Computed values

GGA-PBE predicts that a (110)-oriented surface of WMoSi4 (space group No. 123) (slab thickness = 9.1 Å) has a near-Fermi-level density of states (DOS, window half-width ≈ 0.2 eV) of 0.480 states/eV per atom.

As measured, bulk AgAlTe2 (I-42d) has a band gap of 2.3 eV. HSE06@PBE predicts that the (110) surface of AgAlTe2 (space group I-42d) (11.0 Å film) has a computed lowest direct band-gap energy E_dir of 2.226 eV.

GGA-PBE gives the (001) surface of Nb3Mo4 (space group C2/m) (21.3 Å film) a near-Fermi-level density of states (DOS, window half-width ≈ 0.2 eV) of 0.735 states/eV per atom.

GGA-PBEsol gives Ba2CoCuO6 (space group No. 164) a net magnetization of 0.00 μB/atom.

LDA gives NbMoAl10 (space group No. 148) a near-Fermi-level density of states (DOS, window half-width ≈ 0.4 eV) of 0.220 states/eV per atom.

In the lab, BaSiN2 (Cmce) shows a volume of 15.09 Å³/atom (150 K, diffraction). GGA-PBEsol predicts that BaSiN2 (space group Cmce) has an average volume per atom of 15.0 Å3/atom.

In experiments on Al0.25Ga0.75N (alloy, amorphous), the optical gap is 4.1 eV (film, from transmission cutoff near 300 nm, UV-visible transmission). GW (G0W0@PBE) predicts that AlGa3N4 (space group No. 215) has a computed energy band gap of 3.35 eV.

BLYP predicts that a (110)-oriented surface of Ru2Cu3Al5 (space group No. 12) (slab thickness = 15.9 Å) (remark: doubtful: it includes the strain energy of another functional's geometry) has a surface energy γ of 1.21 J m-2.

GGA-PBEsol predicts that the (10-10) surface of FePd (space group R-3m) (3.9 Å film) has a net magnetization of 1.72 μB/atom.

GGA-PBEsol predicts that the (110) surface of B2 PdAl (space group Pm-3m) (12.9 Å film) has a near-Fermi-level density of states (DOS, window half-width ≈ 0.2 eV) of 0.344 states/eV per atom.

PBE+D3(BJ) gives a (010) surface slab of Ga2AlNP2 (approximately 7 Å thick, indexed in the ordered unit cell, with Sb on the outermost P sites) an electron affinity χ of 3.62 eV.

GGA-PBE gives a (010)-oriented surface of MgZn2O3 (space group No. 44) (slab thickness = 14.5 Å) an ionisation energy of 6.16 eV.

SevenNet-l3i5 (machine-learned potential) gives Nb3W2C2N3 (space group No. 156) a c44 of 131.3 GPa and a Poisson's ratio (Hill) of 0.319.

MACE-MPA-0 (machine-learned potential) predicts that Cd3SSeTe (space group No. 44) (remark: without LO-TO splitting) has a maximum zone-center phonon frequency (no LO-TO splitting) of 229 cm⁻¹.

PET-OMAD-S (machine-learned potential) gives SnGe (space group No. 119) a ΔE_f of 0.06 eV per atom.

GGA-PBEsol predicts that a (110)-oriented surface of C (carbon) (space group No. 227) (6.3 Å thick hydrogen-passivated film) has an electron affinity χ of 1.05 eV.

optB86b-vdW predicts that a (010)-oriented surface of wolframite indium tantalate (space group No. 13) (slab thickness = 11.6 Å) has a computed energy band gap of 3.11 eV.

RPBE predicts that Cu4Mn2SiGeS8 (space group Pm) has a net magnetization of 0.62 μB/atom.

revPBE predicts that PdSe2 (space group Pa-3) has a near-Fermi-level density of states (DOS, window half-width ≈ 0.4 eV) of 0.580 states/eV per atom.

GGA-PBE predicts that the point defect O_i (q = 0) in tetragonal barium tungstate (24 atoms/cell) has a largest displacement magnitude among host-lattice atoms of 0.855 Å.

GGA-PBE predicts that Si2GeP4 (space group P21/m) has a computed energy band gap of 0.00 eV.

In the lab, PbSe (Fm-3m) shows an electron affinity of 4.2 eV. HSE06@PBE predicts that a freestanding sheet of PbSe (lead selenide) (space group No. 63) (1 monolayer) has an electron affinity χ of 2.94 eV.

r²SCAN predicts that the point defect Al_Ge (q = 0) in LaAlGe (lanthanum aluminum germanide) (space group No. 109) (30 atoms/cell) has a near-Fermi-level density of states (DOS, window half-width ≈ 0.4 eV) of 0.261 states/eV per atom.

Experimentally, CoCl2 (R-3m) has a volume of 21.09 Å³/atom (diffraction). vdW-DF-cx predicts that CdCl2-type cobalt chloride (space group No. 166) has an average volume per atom of 19.8 Å3/atom.

MACE-MPA-0 (machine-learned potential) gives VRuNb2O8 (space group No. 71) an average volume per atom of 11.5 Å3/atom.

HSE06@PBE predicts that a (111)-oriented surface of antifluorite lithium telluride (slab thickness = 14.9 Å) has an electron affinity χ of 1.54 eV.

GGA-PBEsol predicts that a (001)-oriented surface of MgTaNbO6 (space group No. 113) (slab thickness = 9.2 Å) has a surface energy γ of 2.04 J m-2.

PET-OMat-S (machine-learned potential) gives Ni2Cu3Au3 (space group P2/m) a transverse elastic wave velocity in the polycrystal of 1.797 km s⁻¹ and a Debye temperature from elastic wave velocities of 251.1 K.

GGA-PBE gives Ag5In3 (space group No. 164) (remark: without LO-TO splitting) a maximum zone-center phonon frequency (no LO-TO splitting) of 155 cm⁻¹.

GGA-PBEsol predicts that the point defect Cd_Al in Cr2AlB2 MAB phase (ε_biaxial = +1%, strain plane (100) in the ordered-cell basis, doping level 1/5) has an a-axis length of 2.916 Å, a cell parameter along the b axis of 11.09 Å, a c-axis length of 2.930 Å, an average distance from the dopant site to its 2 nearest neighbors of 2.344 Å and a ΔV/V (per-atom volumes) of 0.859 %.

r²SCAN predicts that Se substituting for Br in RbSn2AsBr2 (space group P-6m2) (1 in 8) (remark: doubtful: the moment doesn't fit the electron count, so bands are partly filled on this k-mesh) has a computed widest band gap in the vicinity of the Fermi level of 0.227 eV and a computed electronic gap between occupied and empty levels of 0.000 eV.

r²SCAN predicts that Sr2ZrRuO6 (space group I4/m) has a near-Fermi-level density of states (DOS, window half-width ≈ 0.4 eV) of 0.231 states/eV per atom, a spin polarisation in the vicinity of the Fermi level of -99.22 % and a largest atomic spin magnetic moment of 1.459 μB.